{"formula": "monoclinic LiScBi2O7", "sg": "No. 5", "case": "N(O) defect (site 3 of 4), N doping level: 14.3%", "xc": "PBEsol0", "calculated widest gap near the Fermi level [eV]": 2.510, "calculated gap between filled and empty levels [eV]": 1.909, "net spin moment of the cell [μB]": 1, "largest spin moment on one atom [μB]": 0.826}
{"formula": "triclinic PdPtSe2S2", "sg": "No. 2", "case": "ultrathin sheet, 2L", "xc": "HSE06@PBE", "electron affinity [eV]": 4.10}
{"formula": "hexagonal TaMoS4", "sg": "No. 187", "case": "As(S) defect (next to 3 Ta), As doping level: 25%", "xc": "optB88-vdW", "remark": "doubtful", "density of states within about 0.4 eV of the Fermi level [states/eV per atom]": 0.302}
{"formula": "PbSn2C3", "sg": "P3m1", "case": "In substituting for Sn (site 2 of 2), 1 in 8", "xc": "DFT-r2SCAN", "remark": "doubtful", "net spin moment of the cell [μB]": 0.222, "largest spin moment on one atom [μB]": 0.020}
{"formula": "trigonal AgCuAl3", "sg": "No. 156", "case": "(11-20) surface, thickness t = 8.5 Å", "xc": "DFT-PBE", "work function [eV]": 4.41}
{"formula": "monoclinic ordered CdSe0.4Te0.6", "sg": "No. 8", "case": "Cd(Te)^{0} defect (site 3 of 3), 30 atoms per supercell, pure elements as reference", "xc": "DFT-PBEsol", "formation energy [eV]": 2.76}
{"formula": "AgAl3", "case": "(11-20) film, about 10 Å thick, with Zn for the outermost Ag", "xc": "DFT-PBEsol", "mean distance to the nearest neighbour [Å]": 2.719, "height between the outermost atoms [Å]": 8.462, "distance from a replaced site to the nearest atom of the rest of the film [Å]": 2.663}
{"formula": "orthorhombic ordered Ga0.8Al0.2As", "sg": "No. 44", "case": "(100) surface, thickness t = 4.0 Å", "xc": "r2SCAN+D3(BJ)", "electron affinity [eV]": 3.62}
{"formula": "monoclinic Ge2BiSb3Te2Se6", "sg": "No. 8", "xc": "PET-OMat-S (machine-learned potential)", "highest zone-centre vibration of the computed cell [cm⁻¹]": 213.6}
{"formula": "monoclinic ordered WS0.25Se1.75", "sg": "No. 6", "case": "V(W)^{0} defect (site 2 of 4), 24 atoms/cell", "xc": "r2SCAN+rVV10", "mean outward shift of the defect site's first shell of neighbours [Å]": 0.015, "largest shift of a host atom [Å]": 0.450}
{"formula": "monoclinic Sn2Si4C5Ge", "sg": "No. 8", "xc": "DFT (LDA)", "density of states within about 0.4 eV of the Fermi level [states/eV per atom]": 0.096}
{"formula": "monoclinic ordered Ge0.5Si0.5SO", "sg": "No. 5", "xc": "PBE+D3(BJ)", "calculated band gap [eV]": 2.71}
{"formula": "calcite-type ScBO3", "xc": "DFT-PBE", "lattice constant a [Å]": 4.793, "lattice constant c [Å]": 15.46, "experimental value": "a = 4.759, c = 15.321 Å"}
{"formula": "trigonal ordered In0.75Ga0.25Se0.5S0.5", "sg": "No. 156", "xc": "HSE03", "calculated widest gap near the Fermi level [eV]": 1.306, "calculated gap between filled and empty levels [eV]": 1.306}
{"formula": "tetragonal Ti2N", "sg": "No. 141", "case": "(001) surface, thickness t = 6.5 Å", "xc": "RPBE", "density of states within about 0.2 eV of the Fermi level [states/eV per atom]": 0.659}
{"formula": "rhombohedral CdSnS2", "sg": "No. 160", "case": "ultrathin sheet, 1 layer thick", "xc": "PBE+D3(BJ)", "hole mass (harmonic mean over directions) [m_e]": 0.279}
{"formula": "orthorhombic Na2CrO4", "sg": "No. 63", "case": "N(O) defect (3-fold site), N doping level: 4.17%", "xc": "DFT-r2SCAN", "lattice constant a [Å]": 5.834, "lattice constant b [Å]": 9.169, "lattice constant c [Å]": 7.115, "mean distance from the doped site to its nearest neighbour [Å]": 1.691}
{"formula": "LiMgAs", "sg": "F-43m", "case": "neutral Mg vacancy, 48-atom cell, from the pure elements", "xc": "DFT-PBE", "formation energy [eV]": 3.25}
{"formula": "H2NiO2", "sg": "P-3m1", "case": "sheet, 2 layers", "xc": "LDA+U", "largest spin moment on one atom [μB]": 1.701}
{"formula": "In3Ga2AlN6", "sg": "Cm", "xc": "PET-OMAD-S (machine-learned potential)", "formation energy [eV/atom]": -0.45}
{"formula": "BiPO4", "sg": "Cmcm", "xc": "DFT (LDA)", "formation energy [eV/atom]": -2.09, "experimental value": "BiPO4 (monoclinic, P21/c): formation enthalpy -1173 kJ/mol, or -2.026 eV/atom"}
{"formula": "hexagonal close-packed Pb", "case": "(0001) surface, thickness t = 14.6 Å", "xc": "PW91", "density of states within about 0.2 eV of the Fermi level [states/eV per atom]": 0.661}
{"formula": "D019 Zr3Al", "case": "(0001) surface, thickness t = 10.0 Å", "xc": "rSCAN", "density of states within about 0.2 eV of the Fermi level [states/eV per atom]": 1.420}
{"formula": "beta-Si3N4", "sg": "No. 176", "case": "V(Si)^{0} defect, 28 atoms/cell", "xc": "DFT-PBEsol", "remark": "doubtful: the moment doesn't fit the electron count, so bands are partly filled on this k-mesh", "net spin moment of the cell [μB]": 3.83, "largest spin moment on one atom [μB]": 0.618}